Computed values

Compound & Symmetry & System & lab value & Theory & Remark & Result \\
\hline
LiSrSi3 & I4mm & - & - & r²SCAN & - & magnetic moment 0.00 μB per atom \\
rhombohedral B5 Ti3 Zn2 & No. 166 & - & - & GGA-PBE & - & volume 10.6 Å³ per atom \\
triclinic Cu1 I5 Te1 W3 & No. 2 & - & - & r2SCAN+rVV10 & - & calculated density 7.62 g/cc; energy above the convex hull of competing phases 50 meV atom⁻¹; atomisation energy per atom 4.05 eV atom⁻¹ \\
AlNbSe4Br4 & P-1 & - & - & r2SCAN+rVV10 & - & calculated density 4.43 g/cc; energy above the convex hull of competing phases 24 meV atom⁻¹; atomisation energy per atom 3.59 eV atom⁻¹ \\
Be3HCl5 & C2/m & - & - & HSE06 & - & calculated smallest valence-to-conduction band separation at the same k-point 7.51 eV \\
tetragonal Ba2 O4 Zr1 & No. 139 & - & - & r2SCAN+rVV10 & - & magnetic moment 0.00 μB per atom \\
rhombohedral GeAs (germanium arsenide) & No. 160 & - & - & TASK & - & excess of the minimum direct energy gap over E_g (DFT, TASK functional) 0.71 eV \\
cubic I1 Ir1 Te1 & No. 216 & gap: HSE06, wavelength: 589, thickness: 500 & - & HSE06, changed by as much as spin-orbit coupling changes PBE's & - & calculated E_gap with SO coupling 1.51 eV \\
tetragonal Co1 Ta8 Te1 & No. 129 & - & - & r2SCAN+rVV10 & - & largest atom-resolved magnetic moment 1.44 μB; saturation magnetization 0.08 T; absolute DOS spin polarization at E_F 4 %; energy of the lowest non-ferromagnetic order relative to the ferromagnetic state 0.2 meV per magnetic atom \\
orthorhombic Bi4 Pd5 Pt1 & No. 25 & spin-paired calculation & - & r²SCAN & - & bulk elastic modulus 110 GPa \\
orthorhombic Cr1 O8 V1 W2 & No. 65 & - & - & r2SCAN+U fit to orders, mean field & - & T_C^MFA (total-energy mapping) 179 K \\
hexagonal ordered Hf0.5Ti0.5S & No. 187 & - & - & r²SCAN & - & rigidity modulus 102 GPa; Young's modulus (Y) 251 GPa \\
orthorhombic Cu1 Na4 O4 & No. 63 & - & - & r2SCAN+rVV10 & - & calculated density 2.98 g/cc; atomisation energy per atom 3.34 eV atom⁻¹ \\
CaRu2SiAs & I4mm & - & - & r2SCAN+rVV10 & - & formation energy from the elements -0.78 eV atom⁻¹ \\
orthorhombic Cu1 F6 Mn1 & No. 74 & - & - & a study of an altermagnet's splitting in HSE06 (with r2SCAN's k-mesh correction) & from a coarse k-mesh & mean altermagnetic spin-splitting energy calculated with the HSE06 hybrid functional 0.057 eV \\
orthorhombic Hg5 Rb2 S6 & No. 22 & - & - & r²SCAN & - & volume 30.8 Å³ per atom \\
tetragonal Ir1 Mn2 Pt1 & No. 139 & - & - & r²SCAN & - & largest atom-resolved magnetic moment 3.78 μB; saturation magnetization 0.00 T; absolute DOS spin polarization at E_F 0.0 %; energy of the lowest non-ferromagnetic order relative to the ferromagnetic state -119 meV per magnetic atom \\
hexagonal ordered W0.5Mo0.5Si2 & No. 180 & - & - & GGA-PBE & - & volume 13.6 Å³ per atom \\
tetragonal Bi1 Co1 O6 Ra2 & No. 139 & transition: Néel & - & r2SCAN+U fit to orders & - & mean-field Néel temperature T_N from energy mapping 301 K; Weiss temperature θ from a fit to spin-configuration energies -557 K; spin-wave bandwidth from exchange constants fitted to magnetic orderings 60 meV; spin-wave velocity v_sw from exchange constants fitted to different magnetic orders 39.0 km/s \\
triclinic Cr1 I3 Rb1 & No. 2 & - & - & r²SCAN & - & calculated smallest valence-to-conduction band separation at the same k-point 1.35 eV \\
Li2SrSiS4 & I-42m & - & band gap = 3.94 eV (powder, 295 K, diffuse reflectance) & r2SCANh & - & calculated E_g 3.81 eV \\
tetragonal Cs2 Mn2 Se4 Zn1 & No. 134 & - & - & r2SCAN+rVV10 & - & magnetic moment 0.00 μB per atom \\
monoclinic Ba5 Bi2 I4 O6 & No. 12 & - & - & r2SCAN+rVV10 & - & volume 32.6 Å³ per atom \\
tetragonal Co2 Cs1 Se2 & No. 139 & - & - & GGA-PBEsol & - & formation energy from the elements -0.51 eV atom⁻¹ \\
TlVCl3 & P63/mmc & - & - & r2SCANh & - & formation energy from the elements -1.67 eV atom⁻¹ \\
orthorhombic Cs1 O5 V2 & No. 40 & - & Cs1 O5 V2 (monoclinic, P21/c): density = 3.87 g/cm³ & r2SCAN+U & - & calculated density 3.68 g/cc \\
Ag2HgSnS4 & P2/m & - & - & r2SCAN+rVV10 & - & volume 19.7 Å³ per atom \\
hexagonal Eu3 P2 Pt3 Si1 & No. 187 & - & - & r²SCAN & the magnetic order is undecided & largest atom-resolved magnetic moment 6.70 μB; saturation magnetization 0.00 T; absolute DOS spin polarization at E_F 0.0 %; energy of the lowest non-ferromagnetic order relative to the ferromagnetic state -2 meV per magnetic atom \\
monoclinic Bi3 O8 Pb1 & No. 5 & - & - & r²SCAN & - & calculated density 9.42 g/cc; energy above the convex hull of competing phases 97 meV atom⁻¹; atomisation energy per atom 3.67 eV atom⁻¹ \\
hexagonal B1 Fe1 Nd1 Ni3 & No. 191 & - & - & r²SCAN & - & volume 13.0 Å³ per atom \\
orthorhombic Ni4 Sc3 Si4 & No. 71 & - & - & GGA-PBE & - & formation energy from the elements -0.85 eV atom⁻¹ \\
monoclinic As4 Co1 Os1 & No. 12 & - & - & r²SCAN & - & formation energy from the elements -0.26 eV atom⁻¹ \\